Computed values

InPd2Mn (space group Fm-3m, #225), at a pressure of 2.5 GPa; r2SCAN meta-GGA; a-axis length 6.339 angstrom; density ρ 9.977 g/cm³; mean nearest-neighbour (NN) spacing 2.745 angstrom; shortest center-to-vertex distance in the Pd coordination polyhedron 2.745 angstrom; maximum first-shell Pd–neighbour separation r_max 2.745 angstrom; volume change -1.748 %; vs expt.: InPd2Mn (Fm-3m) at ambient pressure: a = 6.373 Å (polycrystal, X-ray diffraction)
chalcopyrite AlCuS2, at a pressure of 8 GPa; DFT (PBEsol); a-axis length 5.122 angstrom; lattice constant c 10.23 angstrom; density ρ 3.826 g/cm³; mean nearest-neighbour (NN) spacing 2.217 angstrom; shortest center-to-vertex distance in the Al coordination polyhedron 2.218 angstrom; maximum first-shell Al–neighbour separation r_max 2.218 angstrom; vs expt.: AlCuS2 (I-42d) at ambient pressure: a = 5.323 Å; AlCuS2 (chalcopyrite, I-42d) at ambient pressure: density 3.47 g/cm³